{"compound": "Mn4FeIr3", "space_group": "I4/mmm", "method": "DFT (PBEsol)", "N(E) within ~0.2 eV of EF [states/eV per atom]": 0.783, "spin polarization P close to the Fermi level [%]": 76.31, "largest local spin magnetic moment μ_spin [μB]": 2.961, "orbital magnetic moment of the most magnetic element [μB]": 0.087}
{"compound": "AgMnF₃", "space_group": "Pm3̄m, no. 221", "system": "lattice fixed to that of AgZnF₃", "method": "LDA (VWN)", "N(E) within ~0.2 eV of EF [states/eV per atom]": 0.205, "spin polarization P close to the Fermi level [%]": 68.19, "largest local spin magnetic moment μ_spin [μB]": 4.091}
{"compound": "Co₂PdNi₃", "space_group": "P2/m, no. 10", "method": "r2SCAN meta-GGA", "N(E) within ~0.2 eV of EF [states/eV per atom]": 0.856, "spin polarization P close to the Fermi level [%]": -69.22, "largest local spin magnetic moment μ_spin [μB]": 1.983}
{"compound": "MnGe", "space_group": "P213", "system": "-1.5% uniaxial strain along [001]", "observed": "unstrained MnGe (B20, P213): ordered moment = 1.81 μB (for Mn, neutron powder diffraction)", "method": "HSE06 hybrid DFT", "N(E) within ~0.2 eV of EF [states/eV per atom]": 0.383, "spin polarization P close to the Fermi level [%]": -12.25, "largest local spin magnetic moment μ_spin [μB]": 3.058}
{"compound": "MgRuCo₂C", "space_group": "P4/mmm, no. 123", "system": "biaxially strained by -3% in the (001) plane", "method": "r2SCAN meta-GGA", "N(E) within ~0.2 eV of EF [states/eV per atom]": 0.608, "spin polarization P close to the Fermi level [%]": -72.00, "largest local spin magnetic moment μ_spin [μB]": 1.089}
{"compound": "Ta₄NbC₅", "space_group": "I4/m, no. 87", "method": "r2SCAN meta-GGA", "N(E) within ~0.2 eV of EF [states/eV per atom]": 0.310}
{"compound": "CoAgInSb", "space_group": "Pmn2₁, no. 31", "system": "lattice fixed to that of CoNiInSb", "method": "DFT (PBEsol)", "N(E) within ~0.2 eV of EF [states/eV per atom]": 0.443}
{"compound": "Zr₃Te₂", "space_group": "I4/mmm, no. 139", "system": "ε_biax = +3% in the (001) plane, all other strains zero", "method": "r2SCAN+D3(BJ)", "N(E) within ~0.2 eV of EF [states/eV per atom]": 0.460, "E(ε) − E(0) [meV per atom]": 29.31, "average in-plane stress (σxx + σyy)/2 (tensile > 0) [GPa]": 5.883}
{"compound": "Sc₄SbTe₄", "space_group": "C2/m, no. 12", "system": "under uniaxial strain of -1% in the [001] direction", "method": "r2SCAN meta-GGA", "N(E) within ~0.2 eV of EF [states/eV per atom]": 0.323, "E(ε) − E(0) [meV per atom]": 0.558, "uniaxial normal stress (compression negative) [GPa]": -0.657}
{"compound": "V₃Cu", "space_group": "Cmmm, no. 65", "method": "r2SCAN+rVV10", "N(E) within ~0.2 eV of EF [states/eV per atom]": 0.865, "Fermi velocity averaged over the Fermi surface [10⁵ m/s]": 3.398}
{"compound": "NbZrN₂", "space_group": "P6̄m2, no. 187", "system": "lattice fixed to that of HfZrN₂", "method": "PBEsol+SOC", "N(E) within ~0.2 eV of EF [states/eV per atom]": 0.502}
{"compound": "eta-AuSn₄", "space_group": "Ccce, no. 68", "system": "under uniaxial strain of +2% in the [010] direction", "method": "r2SCAN meta-GGA", "N(E) within ~0.2 eV of EF [states/eV per atom]": 0.412, "uniaxial normal stress (compression negative) [GPa]": 1.132}
{"compound": "B2 TiAu", "space_group": "Pm-3m", "system": "at 2.5 GPa", "observed": "TiAu (orthorhombic Pmma) at ambient pressure: ordered moment = 0.15 μB (for Ti, neutron diffraction)", "method": "AM05", "N(E) within ~0.2 eV of EF [states/eV per atom]": 1.706, "Fermi velocity averaged over the Fermi surface [10⁵ m/s]": 2.662, "largest local spin magnetic moment μ_spin [μB]": 0.000}
{"compound": "NbMo₇", "space_group": "P4/mmm, no. 123", "system": "pressure: 10 GPa", "method": "revTPSS", "N(E) within ~0.2 eV of EF [states/eV per atom]": 0.526}
{"compound": "Mg₅Zr₃", "space_group": "I4/mmm, no. 139", "system": "biaxially strained by -1.5% in the (001) plane", "method": "DFT (PBEsol)", "N(E) within ~0.2 eV of EF [states/eV per atom]": 0.952, "E(ε) − E(0) [meV per atom]": 2.234, "average in-plane stress (σxx + σyy)/2 (tensile > 0) [GPa]": -1.118}
{"compound": "Ba₂SnTe₅", "space_group": "Cm, no. 8", "method": "DFT (PBEsol)", "N(E) within ~0.2 eV of EF [states/eV per atom]": 0.113}
{"compound": "SmMn₂Sn₂", "space_group": "I4/mmm, no. 139", "method": "PBEsol+U", "N(E) within ~0.2 eV of EF [states/eV per atom]": 1.405, "spin polarization P close to the Fermi level [%]": 46.51, "largest local spin magnetic moment μ_spin [μB]": 5.210}
{"compound": "Ti₂Mo₂C₃", "space_group": "R3m, no. 160", "method": "r2SCAN meta-GGA", "N(E) within ~0.2 eV of EF [states/eV per atom]": 0.554}
{"compound": "Sc₅RhPt₄", "space_group": "P4/mmm, no. 123", "method": "DFT (PBEsol)", "N(E) within ~0.2 eV of EF [states/eV per atom]": 0.567}
{"compound": "ScPt5Sb", "space_group": "P4/mmm", "system": "at 3 GPa", "method": "optB88-vdW", "N(E) within ~0.2 eV of EF [states/eV per atom]": 0.169}
{"compound": "Hf₃Rh", "space_group": "Cmcm, no. 63", "method": "DFT-LDA", "N(E) within ~0.2 eV of EF [states/eV per atom]": 0.881}
{"compound": "NbNi₈", "space_group": "I4/mmm, no. 139", "system": "biaxially strained by +0.75% in the (100) plane", "method": "DFT (PBEsol)", "N(E) within ~0.2 eV of EF [states/eV per atom]": 1.314, "spin polarization P close to the Fermi level [%]": -19.08, "largest local spin magnetic moment μ_spin [μB]": 0.127, "E(ε) − E(0) [meV per atom]": 1.444, "average in-plane stress (σxx + σyy)/2 (tensile > 0) [GPa]": 3.042}
{"compound": "ZrGe₂", "space_group": "P6₂22, no. 180", "method": "SCAN", "N(E) within ~0.2 eV of EF [states/eV per atom]": 0.370}
{"compound": "TiPdNi₄", "space_group": "F4̄3m, no. 216", "system": "under uniaxial strain of +2.4% in the [001] direction", "method": "AM05", "N(E) within ~0.2 eV of EF [states/eV per atom]": 1.081}
{"compound": "Sr₂CoPO₆", "space_group": "Fm3̄m, no. 225", "method": "DFT-LDA", "N(E) within ~0.2 eV of EF [states/eV per atom]": 0.365, "spin polarization P close to the Fermi level [%]": -99.69, "largest local spin magnetic moment μ_spin [μB]": 2.759}
{"compound": "HfCuPb", "space_group": "P6₃/mmc, no. 194", "method": "rVV10", "remark": "doubtful", "N(E) within ~0.2 eV of EF [states/eV per atom]": 0.368}
{"compound": "FeB-type ZrGe", "system": "pressure: 4 GPa", "method": "DFT-LDA", "N(E) within ~0.2 eV of EF [states/eV per atom]": 0.242}
{"compound": "NaRuS₂", "space_group": "P3̄m1, no. 164", "method": "WC", "N(E) within ~0.2 eV of EF [states/eV per atom]": 1.074, "Fermi velocity averaged over the Fermi surface [10⁵ m/s]": 1.929}
{"compound": "CaMgZnSi2", "space_group": "I-4m2", "system": "on the lattice of CaAgZnSi2", "method": "HISS", "N(E) within ~0.2 eV of EF [states/eV per atom]": 0.145, "GH [GPa]": 50.26, "Hill Young's modulus EH [GPa]": 125.2, "elastic constant C11 [GPa]": 153.1, "elastic constant C12 [GPa]": 39.64, "elastic constant C13 [GPa]": 43.74}
{"compound": "Y₃PdZn₂Al₃", "space_group": "P6̄2m, no. 189", "method": "MS-B86bl", "N(E) within ~0.2 eV of EF [states/eV per atom]": 0.684}
{"compound": "FeIr₃", "space_group": "P6₃/mmc, no. 194", "system": "lattice fixed to that of MoIr₃", "method": "DFT (PBEsol)", "remark": "doubtful", "N(E) within ~0.2 eV of EF [states/eV per atom]": 1.223}
{"compound": "Zr₃S₃Se₂Te", "space_group": "Cm, no. 8", "system": "biaxially strained by -3% in the (001) plane", "method": "rev-vdW-DF2", "N(E) within ~0.2 eV of EF [states/eV per atom]": 0.188, "E(ε) − E(0) [meV per atom]": 16.73, "average in-plane stress (σxx + σyy)/2 (tensile > 0) [GPa]": -3.607}